Compound	Space group	Theory	Remark	K0 [GPa]	lab value
face-centered cubic gold	-	PET-OMAD, Reuss's bound at 300 K, on a structure that the potential relaxed and DFT didn't	-	152	bulk modulus 167 GPa (fcc, commercial purity)
rutile cobalt(II) fluoride	-	revPBE+D3	D3 may have made this false	99	bulk modulus 110.41 GPa (rutile, 298 K, adiabatic, Hill average from single-crystal elastic constants, ultrasonic pulse)
diopside (calcium magnesium metasilicate)	#15	PET-OMAD, Reuss's bound at 300 K, on a structure that the potential relaxed and DFT didn't	-	93	bulk modulus 117.2 GPa (single crystal, single-crystal X-ray P-V data to 10.16 GPa)
chalcopyrite copper gallium telluride	-	r²SCAN	-	55	bulk modulus 51.5 GPa (from speeds of sound)
chalcopyrite AgGaSe2	I-42d	PBE	-	50	bulk modulus 65 GPa (chalcopyrite)
MAX-phase chromium aluminum carbide	-	vdW-DF-cx	-	186	bulk modulus 138 GPa (sound velocities)
gamma'-MoC	P63/mmc	OFR2	-	345	-
kosmochlor (CrNaSi2O6)	-	BEEF-vdW	-	116	bulk modulus 134 GPa (with a fitted pressure derivative of 2.0, by high-pressure x-ray diffraction, on a single crystal)